First-principles data

HISS gives VCo5Al2 (R-3m) (remark: doubtful: the run may have ended in a false, metastable or unconverged electronic or spin state) a net magnetic moment μ of 0.38 μB/atom. r²SCAN+D3(BJ) gives C6H3F5O3Se (P-1, triclinic) an average volume per atom of 11.2 Å³ per atom. r2SCAN predicts that PbZnSTe (I-4m2, tetragonal) has a formation energy per atom of -0.36 eV per atom. PET-OMat-S (machine-learned potential) gives TiPdSi2 (Pmmm, orthorhombic) a formation energy per atom of -0.51 eV per atom. r2SCAN predicts that V4N (Pm-3m, cubic) (+1% biaxial strain in the (110) plane, other dimensions held) has a near-Fermi-level density of states (DOS, window half-width ≈ 0.2 eV) of 1.167 states/eV per atom, a strain energy Es of 3.431 meV/atom and a mean in-plane stress σ∥ (positive = tensile) of 4.395 GPa. r2SCAN gives Ca2CrO4 (I4/mmm, tetragonal) (spins alternating (101) planes) (remark: doubtful: it includes the strain energy of another functional's geometry) a ΔE vs. ferromagnetic start of -21.89 meV per Cr atom. PBEsol gives 4H-SiC (P63mc) (+2.4% shear strain between [1-100] and [0001]) a mh* (harmonic average over directions) of 0.647 mₑ, a strain energy Es of 2.918 meV/atom and a shear stress σs of 3.777 GPa. In experiments on unstrained SiC (4H, P63mc), the hole mass is 1 m_e (density-of-states). SevenNet-0 (machine-learned potential) predicts that Nb7Rh6 (R-3m, rhombohedral) (remark: without LO-TO splitting) has a highest Γ-point phonon frequency of 283 cm-1. Stillinger-Weber (force field) predicts that CdSe (I-43m) has an average volume per atom of 40.4 Å³ per atom. Measurements on CdSe (P63mc) find a volume of 28.05 Å³/atom (diffraction). rMS-RPBEl gives AlBN2 (P3m1, trigonal) an average volume per atom of 8.4 Å³ per atom. HSE06 predicts that In6MoO12 (R-3, rhombohedral) has a calculated band gap of 3.74 eV. RPA@PBEsol predicts that HfNi7 (P-6m2) (remark: doubtful: it includes the strain energy of another functional's geometry) has a formation energy per atom of -0.12 eV per atom. PET-OMat-S (machine-learned potential) predicts that ZnAlAsSe (R3m, rhombohedral) (remark: without LO-TO splitting) has a highest Γ-point phonon frequency of 353 cm-1. LDA predicts that Sc2Fe3Ir (R-3m, rhombohedral) (spins parallel) has a net magnetic moment μ of 0.73 μB/atom. LDA+SOC predicts that a sheet of WMoO6 (remark: doubtful) has an EA of 7.02 eV. HSE06 gives Sr2HfTiO6 (P4/mmm, tetragonal) (at 5 GPa) an average volume per atom of 12.5 Å³ per atom. LDA gives IrCo2Ni2Al5 (R3m, rhombohedral) a near-Fermi-level density of states (DOS, window half-width ≈ 0.2 eV) of 0.688 states/eV per atom, a near-EF spin polarization of -5.24 % and a highest spin moment of any atom of 0.166 Bohr magnetons. PBEsol gives BaHfAsPO8 (Cm, monoclinic) (remark: doubtful) a mh* (harmonic average over directions) of 3.876 mₑ. MEAM (force field) predicts that MnFe3Co2Ni2 (Amm2) has an incompressibility of 190 GPa. mBJ gives BaMgSeSO8 (R3, rhombohedral) (at 10 GPa) a calculated band gap of 7.04 eV. HSE06 gives KIn2TiCl6 (R3) (-3% uniaxial strain along [1-100], other dimensions held) a net magnetic moment μ of 0.10 μB/atom. r²SCAN+D3(BJ) predicts that TaW3Se8 (Pmm2, orthorhombic) has an average volume per atom of 20.9 Å³ per atom. r2SCAN gives CdAl2O4 (Imma, orthorhombic) (on the lattice of CdFe2O4) an incompressibility of 129 GPa. HSE12 predicts that Co3NiAl4 (P3m1, trigonal) has a near-Fermi-level density of states (DOS, window half-width ≈ 0.2 eV) of 0.265 states/eV per atom, a near-EF spin polarization of -2.71 % and a highest spin moment of any atom of 2.084 Bohr magnetons. rMS-RPBEl predicts that MnCoCd2 (P4/mmm) has a near-Fermi-level density of states (DOS, window half-width ≈ 0.2 eV) of 0.370 states/eV per atom, an average vF of 6.802 10⁵ m/s, a near-EF spin polarization of -13.44 % and a highest spin moment of any atom of 3.934 Bohr magnetons. LDA gives rocksalt BaO (+4.5% shear strain between [001] and [110]) (remark: doubtful) a CBM effective mass of 0.46 mₑ. Measurements on unstrained BaO (phase not stated) find an electron mass of 0.59 m_e (600 K, Hall mobility). HSE06+D3 gives C2H4N2Se2 (P21/c, monoclinic) (on the lattice of C2H4N2S2) a calculated band gap of 2.61 eV. HSE06 gives BaFeS2O8 (P-3m1, trigonal) (+1.5% uniaxial strain along [0001]) an average volume per atom of 14.7 Å³ per atom. HSE06 gives InS (Pnnm) a calculated direct band gap of 2.472 eV and a median of the energy distribution of optical transitions of 5.061 eV. In the lab, InS (Pnnm) shows a smallest direct gap of 2.58 eV (orthorhombic, single crystal, 10 K, optical absorption). HSE06+D3 gives CO2 (Pnma, orthorhombic) (at 3 GPa) a calculated direct band gap of 8.693 eV. PBEsol predicts that alpha-PbO2-type SnO2 (Pbcn, orthorhombic) (-4.5% biaxial strain in the (100) plane) has a mh* (harmonic average over directions) of 1.192 mₑ, a median of the energy distribution of optical transitions of 8.644 eV and a mean in-plane stress σ∥ (positive = tensile) of -10.68 GPa. SevenNet-0 (machine-learned potential) gives D019 Ti3Al (-2.4% biaxial strain in the (10-10) plane) a strain energy Es of 5.517 meV/atom and a mean in-plane stress σ∥ (positive = tensile) of -2.272 GPa.